| crystal | space group | system | method | result | lab value |
|---|---|---|---|---|---|
| TiPt3S6Se2 | #156 | (0001) plane strained biaxially by -2.4% | PBE+D3(BJ) | lattice strain Δd/d_0 of the (0001) planes 4.199 % | - |
| ordered Na0.75Li0.25Br | #215 | - | PW91 | static k value 4.2 | - |
| AlGaN2 | P3m1 | on the lattice of AlInN2 | PBE | softest optical mode frequency at q = 0 (negative if unstable) 179.2 1/cm; ε_∞ (isotropic average) 6.051; static refractive index n(0) averaged over directions 2.460 | Al0.5Ga0.5N (alloy, P63mc): electronic permittivity 4.4 (film, in the basal plane, infrared ellipsometry) |
| In | #166 | - | LDA (VWN) | calculated bandgap 0.00 eV | In (I4/mmm): band gap 0 eV (a metal, no gap) |
| ordered CuGa0.5Al0.5O2 | #164 | -0.5% axial strain in the [11-20] direction | PBEsol | avg. transverse strain ε_T 0.101 % | - |
| Cu2TaNbO6 | R3 | - | PBE0 | calculated bandgap 2.31 eV | - |
| BN | #42 | - | rev-vdW-DF2 | a-axis length 2.514 angstrom; cell length b 6.597 angstrom; unit cell dimension c 4.348 angstrom; crystallographic density D_x 2.286 g/cm^3; ⟨d_NN⟩ 1.450 angstrom | BN (zincblende, F-43m): density 3.49 g/cm³ (ceramic, sintered compact) |
| ordered Sc0.75Ga0.25N | #123 | - | PBE0 | calculated bandgap 1.96 eV | - |